## TaSrSbO6 [F-43m]
GW (G0W0@PBE) results
theoretical smallest direct gap: 4.895 eV

## ZnGe2HfO5 [P3m1]
HSE06@PBE results
theoretical smallest direct gap: 2.049 eV

## bismuth telluride, two-dimensional crystal
HSE06@PBE results
theoretical smallest direct gap: 1.873 eV

## sodium metaphosphate [R-3c], under biaxial strain of +1.5% in the (0001) plane
LDA results
theoretical smallest direct gap: 3.599 eV

## silver indium sulfide [I-42d], lattice fixed to that of AgInSe2
r2SCAN+D3(BJ) results
theoretical smallest direct gap: 0.723 eV
measured: unstrained AgInS2 (chalcopyrite, I-42d): band gap 1.9 eV (298 K, low-temperature form)

## BaSrTi2O6 [Amm2], at 2 GPa
PBE results
theoretical smallest direct gap: 2.249 eV
measured: BaSrTi2O6 (alloy, Pm-3m): smallest direct gap 3.96 eV (film, optical transmittance)

## HgPb3S4 [R-3m]
LDA results
theoretical smallest direct gap: 0.458 eV

## SnPb3O4 [I4mm]
rev-vdW-DF2 results
theoretical smallest direct gap: 1.886 eV

## sodium hexafluorophosphate [Fm-3m]
HSE06 results
theoretical smallest direct gap: 9.641 eV

## ZnMg3O4 [R-3m], -0.5% uniaxial strain parallel to [11-20]
r2SCANh results
theoretical smallest direct gap: 4.785 eV

## Mg2AsI [R3m]
PBE+D3(BJ) results
theoretical smallest direct gap: 0.824 eV

## Mg3PSb [P3m1]
PBE0@PBE results
theoretical smallest direct gap: 1.994 eV